First-principles data

wurtzite GeC, -2.25% isotropic strain within the (0001) plane / GW (G0W0 from PBE) / calculated minimum vertical band gap 4.550 eV
MnO3Cl (Cmc21), at 4 GPa / rVV10 / calculated minimum vertical band gap 1.512 eV
LuAlB2O6 (R-3) / DD-r2SCANH / calculated minimum vertical band gap 9.472 eV / median ħω of optical transitions 15.79 eV
hexagonal NaCaLuH₆ (P6̄) / MN15 / calculated minimum vertical band gap 6.565 eV
monoclinic KTlO (C2/m) / DFT-PBEsol / calculated minimum vertical band gap 1.700 eV
4H-SnS₂, +1% uniaxial strain parallel to [112̄0] / HSE06+D3 / calculated minimum vertical band gap 2.522 eV / median ħω of optical transitions 6.724 eV / strain energy 0.845 meV per atom / uniaxial stress (tension positive) 1.179 GPa; vs measured: unstrained SnS2 (CdI2 type, P-3m1): smallest direct gap 2.88 eV (single crystal, forbidden direct transitions, optical absorption)
hexagonal Al₄SiC₄, (0001) in-plane biaxial strain of -3%, no out-of-plane cell relaxation / CAM-B3LYP / calculated minimum vertical band gap 5.947 eV; vs measured: unstrained Al4SiC4 (hexagonal wurtzite-type Al4SiC4, P63mc): smallest direct gap 3.2 eV (phase modulated spectroscopic ellipsometry)
cubic Ba₂YNbO₆ (Fm3̄m), +1% uniaxial strain parallel to [111] / GW (G0W0 from PBE) / calculated minimum vertical band gap 4.441 eV; vs measured: unstrained Ba2YNbO6 (Fm-3m): band gap 3.8 eV (powder, diffuse reflectance)
Y2SSe2 (C2/m) / evGW@r2SCAN / calculated minimum vertical band gap 3.472 eV
Mg2RuH6 (Fm-3m), +2% uniaxial strain along [111] / DFT (LDA) / calculated minimum vertical band gap 2.954 eV
orthorhombic BaCaCdAs₂ (Cmc2₁) / hybrid DFT (HSE06) / calculated minimum vertical band gap 1.371 eV
monoclinic Zr₄SnS₁₀ (C2/m) / revPBE0 / calculated minimum vertical band gap 2.504 eV
chalcopyrite AgAlSe₂ / HSE12 / calculated minimum vertical band gap 2.598 eV / hole conductivity effective mass (directional harmonic mean) 0.494 m_e; vs measured: band gap 2.55 eV (chalcopyrite)
monoclinic LaInCl₆ (C2/c) / Hartree-Fock / calculated minimum vertical band gap 12.29 eV
rhombohedral Ga₄P₃As (R3m) / DD-RSH-CAM / calculated minimum vertical band gap 2.303 eV
triclinic C₁₂H₄F₄Cl₂Se₂ (P1̄), -1.5% uniaxial strain parallel to [010] / DSH / calculated minimum vertical band gap 3.963 eV
cubic K₂LiGaF₆ (Fm3̄m), at 5 GPa / GLLB-SC / calculated minimum vertical band gap 11.39 eV
monoclinic Na₄NiPtSe₄ (Cm) / TASK / calculated minimum vertical band gap 1.339 eV
rhombohedral Al₄B₃P₃As₄ (R3m), +1.5% uniaxial strain parallel to [0001] / hybrid DFT (HSE06) / calculated minimum vertical band gap 1.342 eV
monoclinic La₂TaNbO₈ (C2), -0.8% isotropic strain within the (100) plane / GW (G0W0 from HSE06) / calculated minimum vertical band gap 6.148 eV
Bi2OS2 (P4/nmm), -0.75% biaxial strain in the (001) plane / HSE06+D3 / calculated minimum vertical band gap 1.324 eV / strain energy 1.795 meV per atom / direction-averaged in-plane stress σ_ip (positive for tension) -1.529 GPa; vs measured: unstrained Bi2OS2 (tetragonal layered, CeOBiS2 type, P4/nmm): band gap 0.99 eV (powder, diffuse reflectance)
rhombohedral KGaC₂O₆ (R3̄) / hybrid DFT (HSE06) / calculated minimum vertical band gap 6.602 eV / median ħω of optical transitions 14.50 eV
orthorhombic Ca₃SiO (Imma), uniaxial strain ∥ [010]: +1%, transverse dimensions constant / Hartree-Fock / calculated minimum vertical band gap 5.318 eV; vs measured: unstrained Ca3SiO (Imma): band gap 0.87 eV (powder, diffuse reflectance)
trigonal ZrSn₃SSe₇ (P3m1) / r2SCANh / calculated minimum vertical band gap 1.694 eV
triclinic N (P1̄), -1.5% uniaxial strain parallel to [010] / r2SCANh / calculated minimum vertical band gap 8.707 eV; vs measured: N2 (Pa-3): optical gap 8.5 eV (film, 6 K, VUV absorption)
triclinic CuAgAl₂Te₄ (P1), (001) in-plane biaxial strain of +3%, no out-of-plane cell relaxation / DFT-PBEsol (remark: doubtful: the gap is so narrow that the bands may be crossed or inverted) / calculated minimum vertical band gap 0.035 eV
tetragonal Na₂La₂NCl₅ (I4/mmm) / GW (G0W0 from HSE06) / calculated minimum vertical band gap 0.564 eV
W2TiMoSe8 (P3m1) / HSE12s (remark: doubtful: the gap is so narrow that the bands may be crossed or inverted) / calculated minimum vertical band gap 1.355 eV
orthorhombic Mg₂PbSe₂Te (Cmc2₁) / PBE0 / calculated minimum vertical band gap 3.234 eV
orthorhombic B₂Al₃As₄Sb (Imm2) / LAK / calculated minimum vertical band gap 0.571 eV
orthorhombic PtSeO₄ (Cmcm), at 2.5 GPa / TASK / calculated minimum vertical band gap 0.589 eV
monoclinic C₆H₃Cl₃ (C2/c), at 4 GPa / LDA (VWN) / calculated minimum vertical band gap 3.020 eV